DFT results

Task: estimate the r2SCAN result for LiBiHfTiO₆ (space group F4̄3m, no. 216) (at 9 GPa).
Answer: a 7.804 Å, crystallographic density D_x 7.522 g/cm^3 and mean nearest-neighbour distance 2.083 Å

Q: What does PBE give for tetragonal SrHfO₃ ((001) biaxial strain, ε = -2.4%)?
A: The a is 5.640 Å, the lattice constant c is 8.435 Å, the crystallographic density D_x is 7.775 g/cm^3, the mean nearest-neighbour distance is 2.172 Å, the d_min(O–first shell) is 2.052 Å and the first-shell O bond distance (max.) is 2.109 Å.
Experiment gives unstrained SrHfO3 (perovskite) a density of 7.74 g/cm³ (from unit-cell volume).

Q: What does PBEsol give for TaC (space group P3m1, no. 156) (at 6 GPa)?
A: The a is 3.377 Å, the lattice constant c is 27.13 Å, the crystallographic density D_x is 11.96 g/cm^3, the mean nearest-neighbour distance is 2.050 Å, the d_min(C–first shell) is 2.036 Å and the first-shell C bond distance (max.) is 2.072 Å.
When TaC (Fm-3m) at ambient pressure is measured, the density is 14.7 g/cm³.

Q: What does PBEsol give for a two-dimensional (2D) nanosheet of GeSb₂STe₃?
A: The a is 4.100 Å, the mean nearest-neighbour distance is 2.874 Å, the vertical height h between the lowest and highest atoms is 10.43 Å, the d_min(Ge–first shell) is 2.775 Å and the first-shell Ge bond distance (max.) is 2.775 Å.

Q: What does r2SCAN give for MgCd4ZnS6 (space group P3m1)?
A: The a is 4.071 Å, the lattice constant c is 20.04 Å, the crystallographic density D_x is 4.224 g/cm^3, the mean nearest-neighbour distance is 2.467 Å, the d_min(Cd–first shell) is 2.524 Å and the first-shell Cd bond distance (max.) is 2.549 Å.

Q: What does PBEsol give for InGa2N3 (space group P3m1)?
A: The a is 3.293 Å, the lattice constant c is 16.23 Å, the crystallographic density D_x is 6.458 g/cm^3, the mean nearest-neighbour distance is 1.982 Å, the d_min(In–first shell) is 2.085 Å and the first-shell In bond distance (max.) is 2.173 Å.

Q: What does PBE give for CuPdNiGa (space group F4̄3m, no. 216)?
A: The a is 5.940 Å, the crystallographic density D_x is 9.457 g/cm^3 and the mean nearest-neighbour distance is 2.572 Å.

Task: estimate the PBEsol result for SrZnPF (space group P4/nmm, no. 129).
Answer: a 3.981 Å, lattice constant c 8.891 Å, crystallographic density D_x 4.784 g/cm^3 and mean nearest-neighbour distance 2.456 Å
In experiments on SrZnPF (P4/nmm), a = 4.032 Å.

Q: What does PBEsol give for CrNbS4 (space group Cmmm)?
A: The a is 8.028 Å, the b lattice parameter is 8.151 Å, the lattice constant c is 3.357 Å, the crystallographic density D_x is 4.129 g/cm^3 and the mean nearest-neighbour distance is 2.327 Å.

Q: What does rev-vdW-DF2 give for InScAsCl (space group R3m, no. 160) (at 8 GPa)?
A: The a is 3.682 Å, the lattice constant c is 23.92 Å, the crystallographic density D_x is 4.792 g/cm^3, the mean nearest-neighbour distance is 2.528 Å, the d_min(As–first shell) is 2.547 Å and the first-shell As bond distance (max.) is 2.547 Å.

Task: estimate the PBE result for W₆ZnSiSe₆ (space group P6̄, no. 174) (at 3 GPa).
Answer: a 8.050 Å, lattice constant c 4.583 Å, crystallographic density D_x 10.79 g/cm^3, mean nearest-neighbour distance 2.649 Å, d_min(Zn–first shell) 2.987 Å and first-shell Zn bond distance (max.) 3.253 Å

Task: estimate the PBEsol result for In₃P₂As (space group P3m1, no. 156).
Answer: a 4.206 Å, lattice constant c 10.30 Å, crystallographic density D_x 5.063 g/cm^3 and mean nearest-neighbour distance 2.559 Å

Q: What does PBE give for In₃Ga₄AlAs₈ (space group Pm, no. 6)?
A: The a is 5.893 Å, the b lattice parameter is 4.177 Å, the lattice constant c is 16.80 Å, the crystallographic density D_x is 5.017 g/cm^3, the mean nearest-neighbour distance is 2.528 Å and the conventional-cell β is 90.01 °.

Q: What does PBE give for CuFeC (space group Fdd2, no. 43)?
A: The a is 7.971 Å, the b lattice parameter is 9.248 Å and the lattice constant c is 6.139 Å.

Task: estimate the PBEsol result for α-Nb₂C (space group Pnma, no. 62) ((001) biaxial strain, ε = +0.75%).
Answer: a 10.93 Å, b lattice parameter 3.091 Å, lattice constant c 4.916 Å, crystallographic density D_x 7.908 g/cm^3, mean nearest-neighbour distance 2.170 Å and d_min(C–first shell) 2.169 Å
Experimentally, unstrained Nb2C (Fe2N type, P63/mmc) has a density of 7800 kg/m³.

Q: What does PBEsol give for rock-salt LiBr (space group Fm3̄m, no. 225) (at 10 GPa)?
A: The a is 5.036 Å, the crystallographic density D_x is 4.516 g/cm^3, the mean nearest-neighbour distance is 2.518 Å, the d_min(Li–first shell) is 2.518 Å, the first-shell Li bond distance (max.) is 2.518 Å and the volume change is -19.33 %.
Experiment gives LiBr (Fm-3m) at ambient pressure a = 5.49 Å (298 K). Experiment gives LiBr (NaCl type, Fm-3m) at ambient pressure a density of 3.463 g/cm³.

Task: estimate the PBE+D3(BJ) result for W₂S₃Se (space group Pmm2, no. 25).
Answer: a 3.185 Å, b lattice parameter 12.34 Å, lattice constant c 5.512 Å, crystallographic density D_x 8.322 g/cm^3, mean nearest-neighbour distance 2.427 Å and d_min(Se–first shell) 2.523 Å

Q: What does PBEsol give for Rb₂VPAs (space group Immm, no. 71) (at 4.5 GPa)?
A: The a is 4.629 Å, the b lattice parameter is 4.776 Å, the lattice constant c is 10.89 Å, the crystallographic density D_x is 4.523 g/cm^3, the mean nearest-neighbour distance is 2.688 Å and the d_min(V–first shell) is 2.314 Å.

Q: What does PBE give for Hf₃Ti₂N₅ (space group R3̄m, no. 166) (under uniaxial strain of -1% in the [0001] direction)?
A: The a is 3.150 Å, the lattice constant c is 37.83 Å, the crystallographic density D_x is 10.74 g/cm^3, the mean nearest-neighbour distance is 2.203 Å, the d_min(Ti–first shell) is 2.148 Å and the first-shell Ti bond distance (max.) is 2.203 Å.

Task: estimate the PBE result for wurtzite InSb (under uniaxial strain of +1.6% in the [11̄00] direction).
Answer: a 4.730 Å, lattice constant c 7.681 Å, crystallographic density D_x 5.338 g/cm^3, mean nearest-neighbour distance 2.876 Å, d_min(Sb–first shell) 2.876 Å and first-shell Sb bond distance (max.) 2.889 Å
When InSb (P63mc) is measured, a = 4.571, c = 7.522 Å (nanostructure, X-ray diffraction). When unstrained InSb (F-43m) is measured, the density is 5.78 g/cm³ (300 K).

Task: estimate the PBE result for Ir₃Ni₃GeSi₂ (space group P6̄, no. 174) ((0001) biaxial strain, ε = -0.75%).
Answer: a 5.963 Å, lattice constant c 3.725 Å, crystallographic density D_x 12.76 g/cm^3, mean nearest-neighbour distance 2.337 Å, d_min(Ir–first shell) 2.415 Å and first-shell Ir bond distance (max.) 2.979 Å

Q: What does PBE+U give for SrPr₂Mn₃O₉ (space group C2/c, no. 15)?
A: The a is 9.604 Å, the b lattice parameter is 5.593 Å, the lattice constant c is 13.42 Å and the conventional-cell β is 90.10 °.

Q: What does r2SCAN give for Hf₅CN₄ (space group I4/m, no. 87)?
A: The a is 7.181 Å, the lattice constant c is 4.527 Å, the crystallographic density D_x is 13.66 g/cm^3 and the mean nearest-neighbour distance is 2.252 Å.

Task: estimate the PBEsol result for half-Heusler HoPtSb.
Answer: a 6.535 Å, crystallographic density D_x 11.47 g/cm^3 and mean nearest-neighbour distance 2.830 Å